Computed values

crystal  symmetry  case  lab value  functional  remark  result
Pd3Au2Ga2  C2/m  -  -  PBEsol  -  lattice constant a 7.456 Å; lattice constant b 4.323 Å; lattice constant c 7.231 Å; density 12.94 g/cm³; mean distance to the nearest neighbour 2.599 Å; β of the conventional cell 110.1 °
potassium lead tribromide  R-3c  -  -  HSE06  -  calculated smallest direct gap 3.020 eV
Ir3AgCu4  Cm  -  -  HSE06  doubtful: it includes the strain energy of another functional's geometry  formation energy 0.24 eV/atom
cubic scandium nitride  -  -  volume = 11.39 Å³/atom (diffraction)  HSE12  -  volume 11.3 Å³/atom
Nb4VRh5  P4/mmm  -  -  RPA@r2SCAN  -  formation energy -0.42 eV/atom
C3H6N8  P-1  at 1 GPa  C3H6N8 (P-1) at ambient pressure: volume = 8.57 Å³/atom (150 K, diffraction)  rVV10  -  volume 8.1 Å³/atom
β-gallium(III) selenide  -  +2% uniaxial strain along [001]  -  r²SCAN  -  electron effective mass 0.18 m_e
RbKAgAs  P21/m  -  -  PET-OMat-S (machine-learned potential)  -  formation energy -0.38 eV/atom